tetragonal Zr2TiSiO8 (I-4m2) (-1% biaxial strain in the (001) plane) was studied in B3LYP, where its calculated E_g equals 5.45 eV.
Within DFT (PBEsol), LiSbSe2 (P3m1) is found to have a calculated E_g of 0.38 eV.
SeBr (Aea2) (+1.6% biaxial strain in the (010) plane, other dimensions held) was studied in HSE06@PBE, where its calculated E_g equals 1.66 eV.
Within GW (G₀W₀@PBE), hexagonal ordered Sc0.5Al0.5N (P-6m2) is found to have a calculated E_g of 2.84 eV.
When MnNi3 (ordered fcc, Pm-3m) is measured, the band gap is 0 eV (metallic, no gap). MnNi3 (P4/mmm) was studied in r2SCAN meta-GGA (remark: not the ground state), where its calculated E_g equals 0.00 eV.
Within PBE0@PBE, GeSn3S5Se3 (Pm) (+1.6% biaxial strain in the (001) plane) is found to have a calculated E_g of 1.77 eV.
Within r2SCAN meta-GGA, monoclinic CdSnGe2O7 (C2) is found to have a calculated E_g of 2.56 eV.
Within DFT-LDA, a sheet of PbHfNP (-1.5% biaxial strain in its plane) is found to have a calculated E_g of 0.00 eV.
Within HSE06@PBE, MgCd2S3 (P63mc) (at 3 GPa) is found to have a calculated E_g of 2.70 eV.
A nanosheet of ordered PtS1.25Te0.5Se0.25 (on the lattice of Sn4S5Te2Se) was studied in DFT (PBE), where its calculated E_g equals 0.99 eV.
Experiment gives unstrained GaAs (F-43m) a band gap of 1.42 eV (300 K). GaAs (+2.4% biaxial strain in the (110) plane, other dimensions held) was studied in DFT-LDA, where its calculated E_g equals 0.00 eV.
Within r2SCAN meta-GGA, monoclinic RuPtNi2Si4 (Pm) (+3% uniaxial strain along [100]) is found to have a calculated E_g of 0.00 eV.
Within r²SCAN0+D4, In2PN (P-4m2) is found to have a calculated E_g of 0.00 eV.
K4SnS4 (P-43m) was studied in DFT (PBE), where its calculated E_g equals 1.80 eV.
monoclinic TiTaVSi6 (P2) (+1% biaxial strain in the (100) plane) was studied in optB86b-vdW, where its calculated E_g equals 0.00 eV.
Within BLYP, PdNi7Ge4Si4 (Pm) (+1.6% uniaxial strain along [001], other dimensions held) is found to have a calculated E_g of 0.00 eV.
Within HSE06@PBE, tetragonal ordered In0.25Ga0.25Al0.5Sb (P-4m2) (-1% uniaxial strain along [110]) is found to have a calculated E_g of 0.90 eV.
Within r2SCAN meta-GGA, Mg3Na2P2S (P4/mmm) (on the lattice of Mg3Ag2P2S) is found to have a calculated E_g of 0.00 eV.
Within DFT (PBE), monoclinic ZrTiN2O (Cm) (-0.8% uniaxial strain along [100]) is found to have a calculated E_g of 1.23 eV.
tetragonal Sr3ZrHf2O9 (P4/mmm) was studied in DFT-LDA, where its calculated E_g equals 3.45 eV.
Within HSE06 hybrid DFT, Cu3PS4 (Pmn21) is found to have a calculated E_g of 2.19 eV.
cubic Ag4OS (P-43m) was studied in GW (G₀W₀@LDA), where its calculated E_g equals 1.79 eV.
Measurements on unstrained ScPO4 (I41/amd) find an optical gap of 7.5 eV (powder, exciton peak in VUV luminescence excitation spectrum). Within DFT (PBEsol), zircon-type ScPO4 (I41/amd) (-1.5% uniaxial strain along [110]) is found to have a calculated E_g of 4.67 eV.
trigonal ordered AlSe0.5S0.5 (P-3m1) (on the lattice of Ga2SeS) was studied in DFT-LDA, where its calculated E_g equals 0.92 eV.
ScGaAl2N4 (P3m1) was studied in GW (G₀W₀@PBE), where its calculated E_g equals 3.93 eV.
A sheet of SnSe2 (+1% biaxial strain in its plane) was studied in RPBE, where its calculated E_g equals 0.94 eV.
trigonal ordered Ta0.5Nb0.5MoC (P3m1) (P3m1 order with 10% unlike pairs) was studied in DFT-LDA, where its calculated E_g equals 0.00 eV.
When PbS0.5Se0.5 (alloy, Fm-3m) is measured, the band gap is 0.33 eV (300 K). tetragonal ordered PbS0.5Se0.5 (P4/nmm) was studied in HSE06 hybrid DFT, where its calculated E_g equals 0.78 eV.
Experimentally, FeSi (B20 (ε), P213) at ambient pressure has a band gap of 0.05 eV. epsilon-FeSi (P213) (at 8 GPa) was studied in HSE06 hybrid DFT (remark: doubtful: the step to a band edge, which was taken from another method's bands, may not hold here), where its calculated E_g equals 1.39 eV.
Within DFT-LDA, AlBNP (P-6m2) (at 1 GPa) is found to have a calculated E_g of 0.66 eV.
orthorhombic In2AlAs2Sb (Imm2) (-1.2% biaxial strain in the (010) plane) was studied in mBJ, where its calculated E_g equals 0.72 eV.
In2GeSiO7 (Cm) (+3.6% biaxial strain in the (001) plane, other dimensions held) was studied in PBE+D3, where its calculated E_g equals 1.75 eV.